| Compound | Space group | Theory | Remark | Formation energy [eV/atom] | experiment |
|---|---|---|---|---|---|
| AlTaO4 | Cmmm | LAK | doubtful: it includes the strain energy of another functional's geometry | -3.23 | - |
| GeVCSn | R3m, rhombohedral | rev-vdW-DF2 | - | 0.38 | - |
| LaYGa2O6 | R32 | DFT-PBE | doubtful: it includes the strain energy of another functional's geometry | -2.61 | - |
| thallium monoiodide | P63/mmc, hexagonal | r²SCAN+rVV10 | - | -0.80 | TlI (Cmcm): formation enthalpy = -123.8 kJ/mol (298 K) |
| ordered HgCl0.5I0.5 | I4mm, tetragonal | r²SCAN+D3(BJ) | - | -0.58 | - |
| SnZn3S4 | Cmmm | SevenNet-l3i5 (machine-learned potential) | - | -0.44 | - |
| GeMgSeTe | P4/mmm, tetragonal | DFT (LDA) | - | -0.59 | - |
| BiSbSeTe2 | R3m, rhombohedral | MS2 | doubtful: it includes the strain energy of another functional's geometry | -0.22 | - |
| K4AgAuBiSb | Cm, monoclinic | DFT-PBEsol | - | -0.39 | - |
| Ga4Al4As7Sb | Pm, monoclinic | PET-OMAD-S (machine-learned potential) | - | -0.33 | - |
| BaO6BrCl | Cc, monoclinic | MACE-MPA-0+D3(BJ) (machine-learned potential) | - | -1.05 | - |
| Sr2HfZrO6 | P4/mmm, tetragonal | DFT (r2SCAN) | doubtful: it includes the strain energy of another functional's geometry | -3.66 | - |
| Sn2ZrTiO6 | Amm2, orthorhombic | DFT (LDA) | doubtful: it includes the strain energy of another functional's geometry | -2.65 | - |
| In2BSb3 | P-3m1, trigonal | PET-OMat-S (machine-learned potential) | - | 0.37 | - |
| zirconium(IV) silicate | Cmmm, orthorhombic | DFT (LDA) | - | -3.25 | ZrSiO4 (I41/amd): formation enthalpy = -2024 kJ/mol, or -3.496 eV/atom (298 K, NIST-JANAF thermochemical tables) |
| ScV2N2Cl | P-6m2 | DFT-PBE | - | -1.03 | - |
| rock-salt zirconium(III) nitride | - | SevenNet-l3i5 (machine-learned potential) | - | -1.72 | formation enthalpy = -365.3 kJ/mol (298.15 K) |
| SnSeTe | P-3m1, trigonal | r²SCAN+rVV10 | - | -0.13 | - |
| GeSi3C3Sn | Pm, monoclinic | PET-OMat-S (machine-learned potential) | - | 0.26 | - |
| In5GaP3As3 | Cm, monoclinic | WC | doubtful: it includes the strain energy of another functional's geometry | -0.23 | - |
| Sc2Ge2Se5 | P-3m1, trigonal | DFT (LDA) | - | -1.03 | - |
| Mg5ZnO6 | P4/mmm, tetragonal | MACE-MPA-0 (machine-learned potential) | - | -2.60 | - |
| TaZrS4 | P2/m | DFT-PBE | doubtful: it includes the strain energy of another functional's geometry | -1.32 | - |
| SrPbRu2O6 | Imm2, orthorhombic | DFT (r2SCAN) | doubtful: it includes the strain energy of another functional's geometry | -1.64 | - |